Simulation summary

CaPd4Ge2 [P42/mnm], (001) surface, 7.7 Å film | r2SCAN-L | work function Φ 4.0 eV
NiCuTe [P4/nmm], (001) surface, 5.8 Å film | HSE03 (remark: doubtful: it includes the strain energy of another functional's geometry) | specific surface energy 0.4 J/m2
Heusler MnCo2Ge, substitutional Ni impurity at the Ge site (Ni_Ge), 1 in 8 | r2SCAN meta-GGA | substitutional energy 1.3 eV
Hf4MoPd [P4/mmm, #123], substitutional Ta impurity at the Hf site (Ta_Hf) (next to 9 Hf, 1 Mo and 4 Pd), 1 in 16 | OFR2 (remark: doubtful: it includes the strain energy of another functional's geometry) | substitutional energy 0.5 eV
Ti2MnPd9 [P4/mmm, #123], neutral vacant Mn site (Va_Mn), 48-atom cell, from the pure elements | DFT (PBEsol) | defect formation enthalpy ΔHf 2.1 eV
YbPt2 [Fd-3m], neutral Pt vacancy, 24-atom cell | HSE12s (remark: doubtful) | density of states within about 0.4 eV of the Fermi energy 0.470 states/eV per atom
BiSeBr [P63mc], sheet, 1 layer | rev-vdW-DF2 (remark: doubtful) | VBM depth below vacuum 6.7 eV
AgCl [R3m, #160], substitutional S impurity at the Cl site (S_Cl) (site 2 of 3), 1 in 12 | r2SCAN meta-GGA | lattice parameter a 4.186 Å | length of lattice vector c 31.25 Å | average nearest-neighbor distance at the 4-coordinate dopant site 2.389 Å | ΔV_atom/V_atom -1.800 %
CaMgLa2 [P4/mmm], (110) surface, 14.1 Å film | DFT (PBEsol) | specific surface energy 0.8 J/m2
MnFe [R-3m, #166] | MS1 (remark: doubtful: the cells may be in different spin or electronic states, so their differences needn't come from the stated change) | density of states within about 0.2 eV of the Fermi energy 0.729 states/eV per atom | spin polarisation near the Fermi level -5.71 % | largest local spin magnetic moment μ_spin 1.054 μ_B
Ti2Sn [P63/mmc, #194], substitutional Bi impurity at the Sn site (Bi_Sn), 1 in 12 | rMS-RPBEl (remark: doubtful: the average over energy may be far from the value at the Fermi level itself, and can even change the other way) | density of states within about 0.4 eV of the Fermi energy 0.896 states/eV per atom
K4CuP2 [R-3m] | DFT (PBEsol) | atomic volume 32 A^3/atom
Fe4Pt3Pd [P4/mmm], neutral H interstitial, 32-atom cell | r2SCAN+rVV10 | density of states within about 0.4 eV of the Fermi energy 0.587 states/eV per atom | spin polarisation near the Fermi level -55.66 % | net magnetic moment of the simulation cell (spin only) 56.63 μ_B | largest local spin magnetic moment μ_spin 3.285 μ_B
CdHg2Te3 [P3m1, #156], substitutional Ga impurity at the Hg site (Ga_Hg) (site 3 of 4), 1 in 12 | DFT-LDA | calculated E_gap (HOMO-LUMO) 0.000 eV
AlAsSe3 [C2/m, #12], neutral Ar interstitial defect (Ar_i), 30-atom cell, from the pure elements | rVV10 | defect formation enthalpy ΔHf 0.6 eV
M-YTaO4 [C2/c], Ru substituting for Ta, 1 in 4 | GW (G0W0@HSE06) | calculated largest eigenvalue gap in the neighborhood of the Fermi level 2.980 eV | calculated E_gap (HOMO-LUMO) 2.980 eV [experimental value: undoped YTaO4 (C2/c): band gap = 5.0 eV (transmittance)]
Mg2LaZn3 [P6/mmm, #191], substitutional Cd impurity at the Mg site (Cd_Mg), 1 in 12 | r2SCAN meta-GGA | substitutional energy -0.1 eV
RuN2 [Pnnm], (001) surface, 4.0 Å film | HSE06 hybrid DFT | work function Φ 3.4 eV
(110) Zr2VN2 surface [C2/m, #12], 4.1 Å film | HSE06 hybrid DFT | density of states within about 0.2 eV of the Fermi energy 0.298 states/eV per atom
Ge7Si2C3 [Cm, #8], neutral vacant Si site (Va_Si) (site 2 of 2), 36-atom cell, from the pure elements | HSE06 hybrid DFT (remark: doubtful: it includes the strain energy of another functional's geometry) | defect formation enthalpy ΔHf 1.8 eV
SnC [P3m1, #156], neutral Sn self-interstitial (Sn_i), 30-atom cell, C-rich | PET-MAD-S 1.6 (machine-learned potential) | defect formation enthalpy ΔHf 6.0 eV
(101) ScTa4Fe5 surface [P4/mmm, #123], 8.9 Å film | HISS (remark: doubtful: it includes the strain energy of another functional's geometry) | specific surface energy 2.6 J/m2
Zn2InAl3O8 [R-3m, #166], substitutional Cd impurity at the In site (Cd_In), 1 in 4 | r2SCAN meta-GGA | lattice parameter a 5.782 Å | length of lattice vector c 14.84 Å | average nearest-neighbor distance at the 6-coordinate dopant site 2.170 Å | ΔV_atom/V_atom 0.081 %
Ag2PbBr4 [C2/m], (110) surface, 12.7 Å film | HSE06 hybrid DFT | VBM depth below vacuum 7.1 eV
(110) ScZrPtPd surface [F-43m, #216], 4.6 Å film | r2SCAN meta-GGA | work function Φ 3.6 eV
(10-11) Mg4YCu2 surface [R-3m, #166], 8.1 Å film | r2SCAN+SOC (remark: doubtful: it includes the strain energy of another functional's geometry) | specific surface energy 1.0 J/m2
CrPd5P [P4/mmm, #123] | HSE06 hybrid DFT | density of states within about 0.4 eV of the Fermi energy 0.306 states/eV per atom | spin polarisation near the Fermi level 46.18 % | largest local spin magnetic moment μ_spin 3.722 μ_B
(001) V3Ru surface [Cmcm, #63], 10.4 Å film | vdW-DF3-opt1 (remark: doubtful: it includes the strain energy of another functional's geometry) | specific surface energy 3.2 J/m2
Zn4Cu3Ag [R-3m, #166] | SevenNet-0 (machine-learned potential) | formation energy per atom 0.0 eV atom⁻¹
Ni4AuS8 [F-43m, #216] | r2SCAN+rVV10 | density of states within about 0.4 eV of the Fermi energy 0.508 states/eV per atom
gamma-TiAl [P4/mmm], Ta substituting for Ti, 1 in 16 | vdW-DF-cx | density of states within about 0.4 eV of the Fermi energy 0.871 states/eV per atom
YCu2BiO2Se2 [P4mm, #99], substitutional Ti impurity at the Y site (Ti_Y), 1 in 4 | MS0 (remark: doubtful: it includes the strain energy of another functional's geometry) | substitutional energy 2.5 eV